{"compound": "TiNb2CN2", "space_group": "P-3m1", "method": "DFT (PBE)", "density of states within about 0.2 eV of the Fermi energy [states/eV per atom]": 0.440, "Drude plasma energy ħω_p averaged over directions [eV]": 7.321, "free-carrier plasma energy in the ab plane [eV]": 7.372, "Drude plasma energy ħω_p along the c axis [eV]": 7.218, "product of resistivity and electron mean free path, averaged over directions [10⁻¹⁶ Ω m²]": 6.712, "resistivity–mean free path product in the basal plane [10⁻¹⁶ Ω m²]": 6.633}
{"compound": "FeCoNi2", "space_group": "R-3m", "system": "-1.5% biaxial strain parallel to (0001)", "method": "DFT (PBEsol)", "cell volume per atom [Å³ per atom]": 10.3}
{"compound": "SrPbTi2O6", "space_group": "Pmm2", "system": "+4.5% shear strain between [001] and [100]", "method": "DFT (r2SCAN)", "average nearest-neighbor distance [Å]": 1.999, "shortest O nearest-neighbour distance [Å]": 1.799, "distance from oxygen to the furthest atom in its first coordination sphere [Å]": 2.035}
{"compound": "LuCu5", "space_group": "F-43m", "system": "+1% biaxial strain in the (001) plane", "method": "DFT (PBEsol)", "cell volume per atom [Å³ per atom]": 13.7}
{"compound": "HfTiN2", "space_group": "Pmmn", "system": "under an applied pressure of 3 GPa", "method": "DFT (PBE)", "cell volume per atom [Å³ per atom]": 10.6}
{"compound": "Mo5Al3", "space_group": "I4/mcm", "method": "PET-OMat-S (machine-learned potential)", "elastic constant C44 [GPa]": 70.94, "VRH Poisson's ratio": 0.286, "longitudinal sound velocity vl (polycrystalline) [km/s]": 6.392, "transverse acoustic velocity vT in polycrystalline form [km/s]": 3.499, "elastic Debye temperature θD [K]": 466.7}
{"compound": "thortveitite-type In2Ge2O7", "space_group": "C2/m", "system": "at 6 GPa", "experiment": "In2Ge2O7 (C2/m) at ambient pressure: volume 12.73 Å³/atom (300 K, diffraction)", "method": "DFT (PBE)", "cell volume per atom [Å³ per atom]": 12.9}
{"compound": "Cd2ZnF6", "space_group": "P-3m1", "method": "DFT (PBEsol)", "elastic constant C33 [GPa]": 148.7, "elastic constant C44 [GPa]": 49.90, "VRH Poisson's ratio": 0.406, "longitudinal sound velocity vl (polycrystalline) [km/s]": 4.823, "transverse acoustic velocity vT in polycrystalline form [km/s]": 1.921, "elastic Debye temperature θD [K]": 281.6}